Computed values

HSE06 hybrid DFT predicts that PtSnTeS3 (space group P1) has a calculated band gap of 0.93 eV.

Experimentally, Ga2AlN3 (alloy, P63mc) has a band gap of 4.09 eV (film, photoluminescence peak). DFT (PBEsol) predicts that a (110)-oriented surface of Ga2AlN3 (gallium aluminum nitride) (space group C2221) (12.7 Å film) has a calculated band gap of 0.22 eV.

HSE06 hybrid DFT gives the (010) surface of GeSi5 (space group P21/m) (3.9 Å film, hydrogen-capped) a calculated band gap of 2.84 eV.

HSEsol predicts that a (110)-oriented surface of AuAgSb (gold silver antimonide) (space group F-43m) (4.5 Å film) has a calculated band gap of 0.00 eV.

HSE06 hybrid DFT predicts that a slab model of the (001) surface of RuNiSi (ruthenium nickel silicide) (about 10 Å thick (on the ordered crystal's own axes)) has a calculated band gap of 0.00 eV.

B3LYP gives ordered Na0.75Li0.25N3 (space group C2/m) a calculated band gap of 5.61 eV.

HSE12 gives an ultrathin sheet of Ti2TeSe6 (space group C2/m) (2 layers) a calculated band gap of 0.87 eV.

PBEsol+DMFT gives a (110)-oriented surface of MoFe4 intermetallic (space group I4/m) (4.5 Å film) a calculated band gap of 0.00 eV.